formula & symmetry & case & functional & remark & result & experimental value \\
\hline
hexagonal In3PAs2 & P63mc, No. 186 & - & GFN1-xTB (tight binding) & - & Hill-averaged shear modulus GH 16.44 GPa; Young's modulus (Voigt–Reuss–Hill average) 45.04 GPa; stiffness matrix element C11 79.46 GPa; stiffness matrix element C12 49.70 GPa; stiffness matrix element C13 39.68 GPa; stiffness matrix element C33 104.9 GPa & - \\
alpha-quartz SiO2 & P3121 & +2.4% biaxial strain in the (0001) plane & non-SCC DFTB (tight binding) & - & average volume per atom 12.9 Å3/atom & unstrained SiO2 (P3221): volume 12.55 Å³/atom (diffraction) \\
trigonal AlBCS & P3m1, No. 156 & - & LDA & - & average volume per atom 11.5 Å3/atom & - \\
theta-tantalum mononitride & P-6m2, No. 187 & - & PET-OMAD-S (machine-learned potential) & - & ΔHf -1.36 eV atom⁻¹ & TaN (hexagonal): formation enthalpy -1.3 eV/atom (298 K) \\
rhombohedral HfNbCN & R3m, No. 160 & - & PBE & - & average DOS within approximately ±0.2 eV of the Fermi level 0.340 states/eV per atom; mean magnitude of the group velocity on the Fermi surface 6.547 10⁵ m/s & - \\
Mg3Hg3Se5S & Cm & - & PET-OMat-S (machine-learned potential) & - & average volume per atom 28.1 Å3/atom & - \\
eta-AuSn4 & Ccce, No. 68 & - & PBEsol & - & ΔHf -0.13 eV atom⁻¹ & AuSn4 (η, Aea2): formation enthalpy -38.7 kJ/mol (273 K) \\
spinel trizirconium tetranitride & - & - & MACE-MPA-0 (machine-learned potential) & - & ΔHf -1.49 eV atom⁻¹ & - \\
orthorhombic WMoIrCoCu4 & Amm2, No. 38 & -0.5% biaxial strain in the (001) plane & PBEsol & - & calculated band gap 0.00 eV & - \\
orthorhombic Hf2Ti2CN3 & Pmm2, No. 25 & +1.5% biaxial strain in the (010) plane & PBE & - & average DOS within approximately ±0.2 eV of the Fermi level 0.370 states/eV per atom; ΔE vs. the undeformed cell 8.119 meV per atom; average in-plane stress (tensile positive) 7.882 GPa & - \\
monoclinic Sc4TiN4P & Cm, No. 8 & -4.5% biaxial strain in the (100) plane & LDA & - & average DOS within approximately ±0.2 eV of the Fermi level 0.207 states/eV per atom & - \\
trigonal In2AlN3 & P3m1, No. 156 & - & PBE & - & crystallographic density Dx 5.816 g/cc; avg. NN distance rNN 2.046 Å; lattice parameter along the a axis 3.412 Å; lattice parameter c 16.91 Å; mean bond length between the N site and its 4 nearest neighbours 2.101 Å & - \\
ThRu3Si2 & P6/mmm & +3% biaxial strain in the (11-20) plane, other dimensions held & r2SCAN & - & avg. NN distance rNN 2.602 Å; smallest first-neighbour distance of thorium 3.286 Å; maximum distance from Th to its first-shell neighbors 3.667 Å & - \\
trigonal BAl5N5P & P3m1, No. 156 & +0.8% uniaxial strain along [0001] & PBEsol & - & calculated lowest direct band-gap energy E_dir 1.552 eV & - \\
orthorhombic ZrVH3 & Cmcm, No. 63 & - & optB88-vdW & doubtful: it includes the strain energy of another functional's geometry & ΔHf -0.27 eV atom⁻¹ & - \\
hexagonal ZnIn2SiO6 & P-6m2, No. 187 & - & PBE & without LO-TO splitting & highest optical phonon frequency at Γ 953 1/cm & - \\
monoclinic AlGa3O6 & Cm, No. 8 & +1% biaxial strain in the (010) plane & PBE0@PBE & - & calculated lowest direct band-gap energy E_dir 5.135 eV & Al0.5Ga1.5O3 (alloy, monoclinic beta, C2/m): band gap 5.15 eV (film, XPS energy loss onset) \\
WMoS2Se2 & Pm & -4.5% biaxial strain in the (001) plane, other dimensions held & GFN1-xTB (tight binding) & - & hole effective mass (harmonic mean over directions) 0.919 m₀; ΔE vs. the undeformed cell 49.26 meV per atom; average in-plane stress (tensile positive) -10.84 GPa & - \\
monoclinic Ti2IrNiSi4 & Pm, No. 6 & - & PET-OMat-S (machine-learned potential) & - & lowest zone-centre optic mode frequency (negative when imaginary) 83.05 1/cm & - \\
Mn4N & Pm-3m & - & WC & doubtful & net magnetic moment μ 0.31 μB/atom & saturation moment per atom 0.228 μB (fcc) \\
cubic NaAg3I4 & P-43m, No. 215 & -1.5% biaxial strain in the (001) plane & PBEsol & - & hole effective mass (harmonic mean over directions) 0.520 m₀; ΔE vs. the undeformed cell 0.751 meV per atom; average in-plane stress (tensile positive) -0.209 GPa & - \\
trigonal CdZn3S4 & P3m1, No. 156 & +2.4% uniaxial strain along [1-100] & PBEsol & - & average transverse strain -0.723 % & - \\
rhombohedral ScSbSe2Te & R3m, No. 160 & +0.8% biaxial strain in the (0001) plane & PBE+D3(BJ) & - & ΔE vs. the undeformed cell 0.843 meV per atom; average in-plane stress (tensile positive) 0.714 GPa & - \\
orthorhombic PtIrGeSi & Pmn21, No. 31 & - & LDA & - & ΔHf -0.57 eV atom⁻¹ & - \\
monoclinic SnGeSiO6 & P2, No. 3 & - & optB88-vdW & doubtful & hole effective mass (harmonic mean over directions) 2.984 m₀ & - \\
tetragonal MgCu2O3 & P4mm, No. 99 & - & rev-vdW-DF2 & - & average volume per atom 12.4 Å3/atom & MgCu2O3 (Pmmn): volume 9.94 Å³/atom (diffraction) \\
monoclinic H12CrP4Cl2I & C2/m, No. 12 & - & LDA & - & net magnetic moment μ 0.15 μB/atom & - \\
HfSn2S5Se & - & 2D slab, -1.2% biaxial strain in its plane & PBEsol & - & EA 5.49 eV & - \\
hexagonal ScN (scandium mononitride) & P63mc, No. 186 & on the lattice of InN & PET-MAD-S 1.6 (machine-learned potential) & - & bulk modulus B0 98 GPa & ScN (Fm-3m): bulk modulus 221 GPa (powder, synchrotron XRD in a diamond anvil cell to 53.9 GPa) \\
trigonal SnSiC2 & P3m1, No. 156 & P3m1 order with 38% unlike pairs & PBE+D3 & - & hole effective mass (harmonic mean over directions) 0.507 m₀ & - \\
cubic Li2AgSn & Fm-3m, No. 225 & - & RPBE & - & ΔHf -0.30 eV atom⁻¹ & - \\
trigonal Ba2SrZr2SnO9 & P3m1, No. 156 & - & PBE & - & electron band mass 0.83 m₀ & - \\